DFT results

## Bi1 S1 Sb1 Te2 [R3m]
PBE+D3(BJ) results
bulk modulus B_0: 39 GPa

## N2 V1 Zr1 [Pmmn]
PET-OMat-S (machine-learned potential) results
bulk modulus B_0: 244 GPa

## HfTiS4 [P3m1]
r2SCAN+D3(BJ) results
bulk modulus B_0: 41 GPa

## Fe2Co3Ni3 [P-4m2]
PET-OMat-S (machine-learned potential) results
bulk modulus B_0: 176 GPa

## Pb [Fm-3m]
GGA-PBEsol results
bulk modulus B_0: 48 GPa
experiment: bulk modulus = 45.8 GPa (293 K, typical value)

## Mn6SnGeC2 [P4/mmm]
PET-OMat-S (machine-learned potential) results
bulk modulus B_0: 109 GPa

## sphalerite-type CdTe
GGA-PBE results
bulk modulus B_0: 35 GPa
experiment: bulk modulus = 42.4 GPa (cubic, 298 K)

## C2 Nb1 Ta1 [P4/mmm]
PW91 results
bulk modulus B_0: 316 GPa

## Sr2CrVO6 [P4/mmm]
PET-OMat-S (machine-learned potential) results
remark: not the ground state
bulk modulus B_0: 143 GPa

## NaMoN3 [Pm-3m]
LDA results
bulk modulus B_0: 202 GPa

## As1 Ca1 I1 Mg1 [Pmm2]
GGA-PBE results
bulk modulus B_0: 24 GPa

## inverse perovskite Sc3InC
GGA-PBEsol results
bulk modulus B_0: 106 GPa

## B1 AlN
GGA-PBEsol results
bulk modulus B_0: 265 GPa
experiment: bulk modulus = 295 GPa (powder, diamond anvil cell equation of state)

## SnSe [Fm-3m], on the lattice of GeSe
GGA-PBE results
bulk modulus B_0: 108 GPa
experiment: unstrained SnSe (Pnma): bulk modulus = 31 GPa (isothermal)

## FePtNi6 [P4/mmm]
GGA-PBEsol results
bulk modulus B_0: 232 GPa

## Cd1 Pb1 S2 [P4/mmm]
r2SCAN+rVV10 results
bulk modulus B_0: 68 GPa

## hexagonal CrSi2
GGA-PBE results
bulk modulus B_0: 195 GPa
experiment: bulk modulus = 172 GPa (single crystal)

## Mg5 Se2 Te3 [R-3m]
PET-MAD-S 1.6 (machine-learned potential) results
bulk modulus B_0: 53 GPa

## Cu [Fm-3m]
GGA-PBEsol results
bulk modulus B_0: 166 GPa
experiment: bulk modulus = 140 GPa (fcc)

## Al2 Ni2 Ti1 W1 [Imm2]
EAM (force field) results
bulk modulus B_0: 135 GPa

## Al2 Bi1 P1 [R3m], on the lattice of Al2PSb
PET-OMat-S (machine-learned potential) results
bulk modulus B_0: 64 GPa

## LaTe [Pm-3m]
LDA results
bulk modulus B_0: 70 GPa
experiment: LaTe (Fm-3m): bulk modulus = 60.6 GPa

## Ag1 Br4 Cu1 Rb1 [P4/nmm]
MACE-MPA-0 (machine-learned potential) results
bulk modulus B_0: 17 GPa

## Zr5C2N3 [R-3m]
MACE-MPA-0 (machine-learned potential) results
bulk modulus B_0: 258 GPa